Computed values

Task: estimate the r2SCAN result for Ge1 Ta2 in I4/mcm.
Answer: theoretical band gap 0.00 eV
As measured, Ge1 Ta2 (phase not stated) has a band gap of 0 eV (a metal, no gap).

Q: What does r2SCAN give for Ba2 O4 Ti1 in P6<sub>2</sub>22?
A: The theoretical band gap is 3.48 eV.

Q: What does B3LYP give for O4 Y2 in P3<sub>1</sub>21?
A: The theoretical band gap is 6.07 eV.

Q: What does r2SCAN give for ZrCuSiAs-type SmMnAsO in P4/nmm (remark: 4f levels left out)?
A: The theoretical band gap is 0.84 eV.

Q: What does r2SCAN give for β-NaFeO2-type CdGeN<sub>2</sub>?
A: The theoretical band gap is 1.44 eV.

Task: estimate the HSE06 result for Ba3SrPb2Ti2O12 in R-3.
Answer: theoretical band gap 3.07 eV

Q: What does DD-r²SCANH with spin-orbit coupling give for Al1 Be1 Cu1 S7 Si2 in P3<sub>1</sub>?
A: The theoretical band gap is 3.34 eV.

Q: What does HSE06 give for cubic diamond (C)?
A: The theoretical band gap is 5.30 eV.
Experiment gives it a band gap of 5.4 eV (diamond, 300 K).

Q: What does HSE06 give for Be1 Ca1 F17 H4 Li3 Lu3 N1 in R3?
A: The theoretical band gap is 8.92 eV.

Q: What does HSE06 give for perovskite SrTaO<sub>2</sub>N in I4/mcm?
A: The theoretical band gap is 2.04 eV.
When it is measured, the band gap is 2.1 eV (tetragonal perovskite, powder, diffuse reflectance).

Task: estimate the r2SCAN result for Ni1 P1 Ta4 in Cccm.
Answer: theoretical band gap 0.00 eV

Task: estimate the r2SCAN result for P1 Ti3 in I-4.
Answer: theoretical band gap 0.00 eV

Task: estimate the HSE06 result for O4 Sr1 Tl2 in Pnma.
Answer: theoretical band gap 1.19 eV

Task: estimate the r2SCAN result for In1 O4 Sr1 Tl1 in P2<sub>1</sub>/m.
Answer: theoretical band gap 1.34 eV

Q: What does HSE06 give for Be1 N4 Si2 Sr1 in P-62c?
A: The theoretical band gap is 4.21 eV.

Task: estimate the r2SCAN result for Be15 Pt8 Ta6 in Fm-3m.
Answer: theoretical band gap 0.00 eV

Task: estimate the G0W0 with spin-orbit coupling result for Sb2O3 in R-3c.
Answer: theoretical band gap 4.31 eV
Experimentally, Sb2O3 (Fd-3m) has an optical gap of 4.0 eV (roughly, for indirect transitions, at an unstated temperature, by optical measurements).

Task: estimate the r2SCAN result for La3 O12 Ti4 in R-3c.
Answer: theoretical band gap 0.00 eV

Q: What does HSE06 give for PdSn5O12 in P2/m?
A: The theoretical band gap is 2.62 eV.

Q: What does HSE06 give for O8 Pb1 Sn3 in P2/m?
A: The theoretical band gap is 1.89 eV.

Q: What does r²SCAN+rVV10 give for Al2CO in Pna21?
A: The theoretical band gap is 3.33 eV.

Q: What does HSE06 give for α-NaFeO2-type SrHfN<sub>2</sub> in R-3m?
A: The theoretical band gap is 1.18 eV.

Task: estimate the HSE06 result for Sn2GeN4 in Fd-3m.
Answer: theoretical band gap 1.94 eV

Task: estimate the r2SCAN result for O10 Zr9 in C2.
Answer: theoretical band gap 0.19 eV

Q: What does r2SCAN give for Sc<sub>2</sub>NbWC<sub>3</sub>H in R-3m?
A: The theoretical band gap is 0.00 eV.

Q: What does r2SCAN give for C1 Ta1 Ti1 in P-3m1?
A: The theoretical band gap is 0.00 eV.

Q: What does r2SCAN give for Ga4 Hf8 N1 in P4/mmm?
A: The theoretical band gap is 0.00 eV.

Q: What does r2SCAN give for Hf9 Hg1 Sn2 in P6<sub>3</sub>/mmc?
A: The theoretical band gap is 0.00 eV.

Q: What does HSE06 give for O3 Te1 in P6<sub>3</sub>22?
A: The theoretical band gap is 1.96 eV.
Measurements on O3 Te1 (VF3-type rhombohedral (phase I, beta-O3 Te1), R-3c) find a band gap of 3.25 eV (powder).

Task: estimate the G0W0 with spin-orbit coupling result for Cs1 Nb2 O8 Rb2 Y1 in P-3m1.
Answer: theoretical band gap 6.90 eV

Q: What does HSE06 give for Mg2 S2 Se1 Zn1 in Cmc2<sub>1</sub>?
A: The theoretical band gap is 3.81 eV.

Q: What does HSE06 give for Cu1 Li1 S1 in P6<sub>3</sub>/mmc?
A: The theoretical band gap is 2.07 eV.
Experimentally, Cu1 Li1 S1 (phase not stated) has an optical gap of 2.0 eV (assuming indirect transition, sputtered film, optical transmission and reflection).